Si2CGe (space group R3m), +3% uniaxial strain along [0001] by LDA => calculated bandgap 0.00 eV
rhombohedral Ga$_{4}$AlIn$_{3}$P$_{8}$ (space group R3m, No. 160) by HSE06 => calculated bandgap 1.96 eV
cubic Ru$_{3}$Ge (space group Pm$\bar{3}$m, No. 221) by PW91 => calculated bandgap 0.00 eV
orthorhombic SnSi$_{2}$O$_{6}$ (space group C222, No. 21) by HSE06@PBE => calculated bandgap 5.28 eV
rhombohedral NiCu$_{4}$ (space group R$\bar{3}$m, No. 166) by LDA => calculated bandgap 0.00 eV [measured: Cu0.8Ni0.2 (alloy): band gap = 0 eV (metallic, no gap)]
W$_{2}$MoTe$_{2}$SSe$_{3}$, 2D sheet, +1.5% in-plane biaxial strain by HSE06@PBE => calculated bandgap 1.72 eV
tetragonal PbZnGeSe$_{4}$ (space group I$\bar{4}$, No. 82) by PBEsol => calculated bandgap 0.56 eV
RhCuAl2 (space group P2/m) by PBEsol => calculated bandgap 0.00 eV
tetragonal SrMnSbF (space group P4/nmm, No. 129), under biaxial strain of -0.75% in the (001) plane by PBEsol => calculated bandgap 0.30 eV
alpha-Si3N4 (space group P31c), +1% biaxial strain in the (0001) plane by GFN1-xTB (tight binding) => calculated bandgap 4.96 eV [measured: unstrained Si3N4 (P31c): optical gap = 5.6 eV (powder, diffuse reflectance edge)]
trigonal PbSiGe$_{2}$ (space group P3m1, No. 156), under biaxial strain of -0.8% in the (0001) plane by r2SCAN => calculated bandgap 0.00 eV
monoclinic La$_{8}$N$_{4}$S$_{3}$Se$_{3}$ (space group Pm, No. 6), under biaxial strain of -0.75% in the (001) plane by HSE06@PBE => calculated bandgap 1.87 eV
tetragonal LiAgCl$_{2}$ (space group P4/mmm, No. 123) by HSE06@PBE => calculated bandgap 2.82 eV
alpha-Zr (space group P6$_{3}$/mmc, No. 194), [0001]–[1$\bar{1}$00] shear strain: +3.38% by WC => calculated bandgap 0.00 eV [measured: unstrained Zr (P63/mmc): band gap = 0 eV (a metal, no gap)]
Fe2GeS2Se (space group Pc), -2.4% uniaxial strain along [001] by PBEsol => calculated bandgap 0.33 eV
orthorhombic NaAg$_{3}$H$_{4}$ (space group Pmmm, No. 47) by r2SCAN => calculated bandgap 0.00 eV